{"compound": "Cd1 Ge1 N2", "space_group": "I-42d", "method": "r2SCAN", "formation energy [eV/atom]": -0.10}
{"compound": "copper chloride CuCl", "space_group": "P42/ncm", "experiment": "CuCl (P63mc): volume = 21.25 Å³/atom (diffraction)", "method": "r2SCAN", "volume [Å³/atom]": 22.5}
{"compound": "I1 O5 Ta1 W1", "space_group": "Cm", "method": "r2SCAN+rVV10", "lowest optical vibration [cm⁻¹]": 55, "highest vibration at Γ, with the longitudinal shift [cm⁻¹]": 1026, "total width of the hyperbolic ranges [cm⁻¹]": 553}
{"compound": "Sr-Tl compound SrTl3", "space_group": "P63/mmc", "method": "r2SCAN", "width of the hyperbolic range of photon energy [eV]": 0.00, "chroma C*": 4, "lightness L*": 90, "redness a*": -1, "yellowness b*": 4, "least plasma energy over polarisations [eV]": 4.79}
{"compound": "lithium lanthanum aluminum selenide LiLa6Al3Se14", "space_group": "P3", "method": "r2SCAN", "formation energy [eV/atom]": -1.91}
{"compound": "LiCuC4O4", "space_group": "I-4", "method": "r2SCAN", "density [g/cm³]": 2.24, "cohesive energy [eV/atom]": 5.45}
{"compound": "Ba-Mn-Sn compound BaMnSn", "space_group": "P4/nmm", "method": "r2SCAN+rVV10", "net magnetic moment [μB/atom]": 0.00}
{"compound": "lithium rhenium oxide Li5ReO6", "space_group": "P3112", "method": "r2SCAN", "calculated band gap [eV]": 2.69}